First-principles data

In experiments on TiO (P-62m), a = 4.994, c = 2.877 Å (single crystal, X-ray diffraction). r2SCAN gives ε-TiO an a-axis lattice constant of 4.978 Å and a c-axis lattice parameter of 2.867 Å.
r2SCAN gives Rh₅Zn (space group P4/mmm) an a-axis lattice constant of 2.708 Å, a c-axis lattice parameter of 11.16 Å, a volumetric mass density of 11.77 g/cm3, an avg. NN distance r_NN of 2.663 Å and a shortest interatomic distance d_min of 2.650 Å.
r2SCAN predicts that V substituting for Nb in A15 Nb3Si (space group Pm-3n) (1 in 24) has an a-axis lattice constant of 5.084 Å, a mean dopant-site bond length (CN = 14) of 2.928 Å and a per-atom volume change ΔV/V_0 of -0.869 %.
r2SCAN predicts that the Al_Ga defect in MnRh₂Ga (space group P4/mmm) (site fraction 1/8) has an a-axis lattice constant of 4.248 Å, a c-axis lattice parameter of 3.030 Å, a mean dopant-site bond length (CN = 8) of 2.605 Å and a per-atom volume change ΔV/V_0 of -0.141 %.